First-principles data

Within r2SCAN, Mn2Ga5 intermetallic (space group P4/mbm, No. 127) is found to have a shear modulus of 60 GPa and a Young's modulus of 145 GPa.
HfVI6 (space group P-31m) was studied in r2SCAN+U, where its largest atomic moment equals 2.62 μB, its magnetisation equals 0.00 T and its lead of parallel spins over the best other order equals -16 meV per magnetic atom.
Measurements on LiCaMgSiN3 (C2/m) find a band gap of 4.6 eV (powder, doped, UV/vis reflectance edge). Within an optimally tuned hybrid, LiCaMgSiN3 (space group C2/m, No. 12) is found to have a computed band gap of 4.83 eV.
Within r2SCAN+rVV10, HfGeO4 (space group I41/a) is found to have a magnetic moment of 0.00 μB/atom.
In experiments on MgAgSb (I-4c2), the volume is 22.27 Å³/atom (diffraction). Within the RPA on the volume (on r2SCAN's orbitals), MgAgSb (space group F-43m) is found to have a volume by the RPA of 22.61 Å³ per atom.
Ti4C3Bi (space group R-3m, No. 166) was studied in r2SCAN, where its density equals 6.91 g/cm³, its energy above competing phases equals 67 meV/atom, its cohesive energy equals 6.26 eV/atom and its states at Fermi level equals 0.47 per eV per atom.
Within r2SCAN, barium aluminum phosphide (Ba3AlP3) (space group Cmce, No. 64) is found to have a bulk modulus of 43 GPa.
Within r2SCAN+rVV10, rubidium calcium arsenide (RbCaAs) (space group P4/nmm, No. 129) is found to have a magnetic moment of 0.00 μB/atom.